Computed values

- ordered Hf0.5Zr0.5SiSe0.75S0.25 (I4mm, no. 107): PBE density ρ 6.895 g/cc, mean nearest-neighbour distance 2.654 Å, unit-cell edge length a 5.027 Å, cell length c 17.55 Å, average nearest-neighbor distance around S (CN = 5) 2.837 Å, average nearest-neighbor distance around Se (CN = 5) 2.868 Å
- δ-TiH2 (Fm-3m), Pb substituting for Ti, 1 in 8: r2SCAN unit-cell edge length a 4.541 Å, average distance from the dopant site to its 8 nearest neighbors 2.454 Å, change in average atomic volume 9.200 %
- SnSi2 (P3m1, no. 156), point defect Vac_Si× (next to 1 Si and 3 Sn), tin-rich, 24 atoms/cell: r2SCAN (remark: doubtful: it includes the strain energy of another functional's geometry) energy of formation 2.0 eV
- LaYAl2O6 (R32, no. 155): PBE mean atomic volume 11 A^3/atom
- bismuth selenochloride(001) (Pnma, no. 62), 11.2-Å-thick slab: PET-OMat-S (machine-learned potential) surface formation energy 0.1 J/m2
- ordered YTa0.5Nb0.5O4 (P2, no. 3): PBE enthalpy of formation -3.3 eV per atom
- Mn2Fe3(010) (Fmmm, no. 69), 5.9-Å-thick slab: MEAM (force field) surface formation energy 2.0 J/m2
- ordered Sc0.25Ga0.5Al0.25N (P3m1, no. 156): PBE unit-cell edge length a 3.266 Å, cell length c 10.55 Å
- B1 lead(II) telluride: HSE06 calculated band gap 1.2 eV; vs measured: band gap = 0.32 eV (rock salt, 300 K)
- ordered Hf0.5Ti0.5Si(010) (Pmc21, no. 26), 15.4-Å-thick slab: WC N(E) within ~0.2 eV of EF 0.616 states/eV per atom
- scandia(0001) (R-3c, no. 167), 4.8-Å-thick slab: r2SCAN calculated minimum direct energy gap 3.465 eV; vs measured: bulk Sc2O3 (Ia-3): band gap = 6.3 eV
- Fe2CoPd(110) (P4/mmm, no. 123), 7.6-Å-thick slab: PBEsol (remark: doubtful) electron spin polarization in an energy window around EF -54.41 %